{"compound": "B2 ScIr", "space_group": "Pm-3m", "method": "PBEsol", "atomic volume [A^3/atom]": 16.2, "observed": "volume 16.48 Å³/atom (diffraction)"}
{"compound": "LuBiO4", "space_group": "P4212", "method": "B3LYP", "atomic volume [A^3/atom]": 13.0}
{"compound": "Ra4CaHf5O15", "space_group": "R-3m", "method": "r2SCAN", "atomic volume [A^3/atom]": 14.7}
{"compound": "SrRh2Ge2", "space_group": "I4/mmm", "method": "r2SCAN", "atomic volume [A^3/atom]": 19.1}
{"compound": "Hf4InN", "space_group": "P2/m", "method": "r2SCAN", "atomic volume [A^3/atom]": 18.7}
{"compound": "FeCu3Al6", "space_group": "P3m1", "method": "r2SCAN", "atomic volume [A^3/atom]": 14.3}
{"compound": "ordered inverse spinel Zn2TiO4", "method": "r2SCAN+rVV10", "atomic volume [A^3/atom]": 10.7, "observed": "volume 10.81 Å³/atom (diffraction)"}
{"compound": "B2CS", "space_group": "I-42d", "method": "r2SCAN", "atomic volume [A^3/atom]": 8.8}